Calculated properties

monoclinic BiSbSeTe₂ (space group Cm, monoclinic), ε_[100] = -0.8%, uniaxial | r²SCAN+D3(BJ) | energy difference ΔE with respect to the unstrained lattice 0.178 meV atom⁻¹ | applied uniaxial stress (σ > 0 for tension) -0.201 GPa
hexagonal trilithium bismuthide (Li₃Bi) (space group P6₃/mmc, hexagonal), -2.4% axial strain along [0001] at fixed cross-section | PBE+D3 | electron effective mass m* 0.27 m₀
HfSiO4 (space group I-4m2) | PET-MAD-S 1.6+D3(BJ) (machine-learned potential) | mean atomic volume 11 Å3/atom; vs experimental value: HfSiO4 (I41/amd): volume 10.73 Å³/atom (diffraction)
tetragonal FeIrCdPb (space group P4mm, tetragonal) | DFT (PBEsol) | formation energy from the elements 0.5 eV atom⁻¹
PbSb2O6-type calcium metaantimonate | GLLB-SC | hole effective mass m_h* harmonically averaged over directions 4.558 m₀
hexagonal TaMo₃Se₈ (space group P-6m2, hexagonal), (0001) plane strained biaxially by +0.8% | PBE+D3(BJ) | strain along the (0001) plane normal -0.275 %
rhombohedral SrPbF₄ (space group R-3m, rhombohedral) | HSE06@PBE | theoretical min. direct gap 6.332 eV
PtPdNi2 (space group C2/m), -1% uniaxial strain along [100] | DFT (PBEsol) | density of states within about 0.2 eV of the Fermi energy 1.482 states/eV per atom | Fermi-surface average of v_F 2.580 10⁵ m/s | spin polarization near the Fermi level -67.12 % | largest single-site spin moment (m_max) 0.776 μ_B | energy difference ΔE with respect to the unstrained lattice 1.200 meV atom⁻¹ | applied uniaxial stress (σ > 0 for tension) -3.095 GPa
6H-SiC (space group P63mc), +1.8% shear strain between [11-20] and [0001] | DFT (PBE) | hole effective mass m_h* harmonically averaged over directions 0.649 m₀ | energy difference ΔE with respect to the unstrained lattice 1.708 meV atom⁻¹ | stress in shear 2.885 GPa; vs experimental value: unstrained SiC (6H, P63mc): hole mass 1 m_e
WMo (space group Cmmm), -0.8% uniaxial strain along [001] | DFT (PBE) (remark: without LO-TO splitting) | highest optical phonon frequency at Γ 247 cm⁻¹
WMoTe4, sheet, +4% biaxial strain in its plane | PW91 | E_vac − E_VBM 4.7 eV
Ag3MnI6O18 (space group P-1) | PBE+U | lattice parameter a 6.673 angstrom | b-axis lattice constant 7.005 angstrom | c-axis lattice parameter 10.22 angstrom
high-temperature lanthanum orthoborate, ε_[001] = +2%, uniaxial | PBE+D3 | electron effective mass m* 2.66 m₀
monoclinic HfNb₂CN₂ (space group C2, monoclinic) | DFT (PBEsol) | density 10.16 g cm⁻³ | nearest-neighbor distance averaged over all atoms 2.194 angstrom
tetragonal HfWCoSi₂ (space group I-4m2, tetragonal) | DFT (PBEsol) | density of states within about 0.2 eV of the Fermi energy 0.872 states/eV per atom | spin polarization near the Fermi level -36.33 % | largest single-site spin moment (m_max) 0.726 μ_B
PtZrTiS6, sheet | DFT (PBE) | hole effective mass m_h* harmonically averaged over directions 0.440 m₀